We ran B3LYP on metacinnabar (mercuric sulfide) and found that its calculated smallest direct band-gap energy E_g,dir is 0.42 eV and its mass density is 7.01 g cm⁻³. Experimentally, HgS (F-43m) has a density of 7.73 g/cm³ (β (black), powder). Experimentally, HgS (F-43m) has an optical gap of 0.54 eV (film, absorption edge from transmission and reflection).